Computed values

* InGaAlP3 [P3m1]: PET-OMat-S (machine-learned potential) average volume per atom 22.6 Å3/atom
* Zn5S4Se [No. 160], +2% [0001] uniaxial strain: PET-OMat-S (machine-learned potential) average volume per atom 21.1 Å3/atom
* SiSe2 [No. 72], -2.4% [001] uniaxial strain: r²SCAN+D3(BJ) average volume per atom 27.4 Å3/atom; vs measured: unstrained SiSe2 (Ibam): volume 28.28 Å³/atom (diffraction)
* Ga2ScYO6 [No. 164], under biaxial strain of -1.5% in the (10-10) plane: DFT (r2SCAN) average volume per atom 11.6 Å3/atom
* Ba2SnTiO6 [Amm2]: DFT-PBE average volume per atom 14.1 Å3/atom
* ZnMgO2 [No. 156], under biaxial strain of +2% in the (11-20) plane: MACE-MPA-0 (machine-learned potential) average volume per atom 12.5 Å3/atom
* CoFe [R-3m]: EAM (force field) average volume per atom 11.3 Å3/atom; vs measured: CoFe (Pm-3m): volume 11.66 Å³/atom (diffraction)
* Rh5B4 [No. 194], at 15 GPa: PET-OMat-S (machine-learned potential) average volume per atom 10.4 Å3/atom; vs measured: Rh5B4 (P63/mmc) at ambient pressure: volume 10.72 Å³/atom (diffraction)
* TiZr2HfSi8 [No. 38]: PET-OMAD-S (machine-learned potential) average volume per atom 15.6 Å3/atom
* Mg2LaNiCu8 [P63/mmc]: DFT-PBE average volume per atom 15.1 Å3/atom
* Sc2BiLaO6 [No. 164]: DFT-PBE average volume per atom 15.1 Å3/atom
* FeMg3Si2O8 [No. 26]: DFT (r2SCAN) average volume per atom 10.4 Å3/atom